First-principles data

Compound; Space group; Case; Functional; Volume [Å³ per atom]; experiment
ZrAu2AsP; #11; -; r2SCAN+rVV10; 17.7; -
LaV3SiBi; #59; -; DFT (r2SCAN); 20.8; -
yttrium cobalt titanium nitride Y2CoTi2N5; #8; -; DFT (r2SCAN); 11.3; -
orthorhombic Mn2B; -; -; DFT (r2SCAN); 9.2; Mn2B (I4/mcm): volume 9.29 Å³/atom (diffraction)
LaMg2MnGaP4; #62; -; r2SCAN+rVV10; 22.9; -
Zr2Ti2VMn5Ni2; #8; -; DFT (r2SCAN); 15.1; -
CuAt; F-43m; -; DFT (r2SCAN); 30.3; -
bismuth chromium sulfide Bi2CrS4; #2; -; r2SCAN+rVV10; 22.2; -
Bi2NiSiS6; #2; -; r2SCAN+rVV10; 22.7; -
hexagonal MnPtGa; #194; -; DFT (r2SCAN); 15.1; volume 15.08 Å³/atom (diffraction)
Mg-Zr-Au compound Mg2ZrAu; #143; -; DFT (r2SCAN); 20.2; -
tantalum molybdenum nitride Ta2MoN5; #5; no spin; DFT (r2SCAN); 12.5; -
Ba5SrAuScHf2Ti2O18; #8; -; DFT (r2SCAN); 14.1; -
SbTe2; #12; no spin; r2SCAN+rVV10; 33.1; -
LiAl(CN2)2; Pbcn; -; DFT (r2SCAN); 9.9; -
Hf2CO2; #31; -; r2SCAN+rVV10; 12.3; -
magnesium carbide MgC; #166; -; r2SCAN+rVV10; 15.6; -
Cu2Co3O4; Pc; -; r2SCAN+U; 11.9; -
La2WO5(O2); #1; -; r2SCAN+rVV10; 13.9; -
PdScAlTe5; P-3m1; -; r2SCAN+rVV10; 28.8; -
sodium manganese oxide NaMnO2; #122; -; r2SCAN+U; 12.0; NaMnO2 (C2/m): volume 10.70 Å³/atom (diffraction)
GaSnTaO6; P-1; -; r2SCAN+rVV10; 11.0; -
RuSbTe4; P63/mmc; -; r2SCAN+rVV10; 27.8; -
ordered MoFeGe0.5Si0.5; #26; -; DFT (r2SCAN); 13.5; -